We ran r2SCAN+rVV10 on In₆PAs₄Sb (space group P3m1, no. 156) and found that its computed gap between the highest occupied and lowest unoccupied levels is 0.000 eV.
We ran PET-OMat-S (machine-learned potential) on a neutral Cr-on-Cu antisite in BaCuCrAs2 (space group I-4m2) (25-atom cell, from the pure elements) and found that its energy of formation is 0.48 eV.
When W substituting for Pd in Pd (space group Fm-3m) (1 in 27) is calculated with r2SCAN, the lattice constant a is 3.906 Å, the average distance from the dopant site to its 12 nearest neighbors is 2.714 Å and the volumetric strain based on volume per atom is -0.040 %.
We ran BLYP on LaPdBi₂ (space group P4/nmm, no. 129) (remark: doubtful: it includes the strain energy of another functional's geometry) and found that its enthalpy of formation is -0.60 eV atom⁻¹.
When Na2PtSe2 (space group Cmc21) is calculated with MACE-MPA-0 (machine-learned potential), the enthalpy of formation is -0.84 eV atom⁻¹.
We ran r2SCAN+D3(BJ) on a 2D sheet of Nb₂MoSe₆ (space group C2/m, no. 12) (number of layers: 1) and found that its density of states within about 0.2 eV of the Fermi energy is 0.319 states/eV per atom.
We ran HSE06 on the neutral Al vacancy in Zr₃W₃Al₂C₄ (space group P3̄m1, no. 164) (48-atom supercell, referenced to the pure elements) (remark: doubtful: it includes the strain energy of another functional's geometry) and found that its energy of formation is 3.04 eV.
When the (100) face of CaCo₂Si₂ (space group I4/mmm, no. 139) (5.8 Å thick layer) is calculated with r2SCAN, the work function is 4.09 eV.
We ran MS-B86bl on Pd2PtB2 (space group C2) and found that its average volume per atom is 12.0 Å3/atom.
When Ta₂AlC (space group R3m, no. 160) is calculated with r2SCAN, the enthalpy of formation is -0.61 eV atom⁻¹.
When a neutral C vacancy in Zr4AlC2Sb (space group P-6m2) (32-atom cell) is calculated with HSE06, the density of states within about 0.4 eV of the Fermi energy is 0.374 states/eV per atom.
When the (101̄0) face of Sc₆AgTe₂ (space group P6̄2m, no. 189) (20.2 Å thick layer) is calculated with rev-vdW-DF2, the density of states within about 0.2 eV of the Fermi energy is 1.281 states/eV per atom.
When the (100) surface of Zr2PdAl2 (space group P4/mbm) (12.9 Å film) is calculated with r2SCAN, the density of states within about 0.2 eV of the Fermi energy is 0.544 states/eV per atom.
When Sc₅SiS₄ (space group I4/m, no. 87) is calculated with SCAN, the density of states within about 0.4 eV of the Fermi energy is 0.411 states/eV per atom.
When C at the O position (4-fold site) in MgVO₃ (space group Cmcm, no. 63) (1 out of 18) is calculated with vdW-DF-cx, the total spin magnetic moment of the cell is 3.999 Bohr magnetons and the highest spin magnetic moment among all atomic sites is 0.974 Bohr magnetons.
When the (100) face of Hf₂TaGe₂ (space group P4/mbm, no. 127) (10.3 Å thick layer) is calculated with PBEsol, the surface energy γ is 2.57 J/m2.
When the (100) face of La₃Ni₇Cu₂ (space group C2/m, no. 12) (8.2 Å thick layer) is calculated with r2SCAN+rVV10, the density of states within about 0.2 eV of the Fermi energy is 0.625 states/eV per atom.
We ran DD-RSH-CAM on InGaN2 (space group Cm) and found that its computed maximum bandgap in the neighbourhood of the Fermi energy is 1.738 eV and its computed gap between the highest occupied and lowest unoccupied levels is 1.738 eV. As measured, In0.5Ga0.5N (alloy, wurtzite, P63mc) has a band gap of 1.75 eV (film, 295 K, optical absorption).
We ran HSE06 on TiAgAl₂ (space group I4̄m2, no. 119) and found that its density of states within about 0.4 eV of the Fermi energy is 0.615 states/eV per atom.
We ran r2SCAN+rVV10+SOC on N at the P position (site 3 of 3) in Ga₈P₆AsSb (space group Amm2, no. 38) (doped with 16.7% nitrogen) and found that its computed gap between the highest occupied and lowest unoccupied levels is 0.000 eV.
When the neutral Se vacancy (site 3 of 3) in WMo₃Se₃Te₅ (space group P1, no. 1) (24-atom supercell, referenced to the pure elements) is calculated with r2SCAN+rVV10, the energy of formation is 3.51 eV.
We ran r2SCAN on neutral antisite Al on the Ag sublattice in Ag₂CuAl₂ (space group R3̄m, no. 166) (35-atom supercell, referenced to the pure elements) and found that its energy of formation is -0.17 eV.
We ran r2SCAN+rVV10 on neutral interstitial Ag in BaAgAuSnSe₄ (space group C2, no. 5) (32-atom supercell, referenced to the pure elements) and found that its energy of formation is 1.26 eV.
When As at the Si position (3-fold site) in ZrPtSi₂ (space group Cmcm, no. 63) (1 out of 36) is calculated with r2SCAN+D3(BJ)-ATM+SOC, the density of states within about 0.4 eV of the Fermi energy is 0.235 states/eV per atom.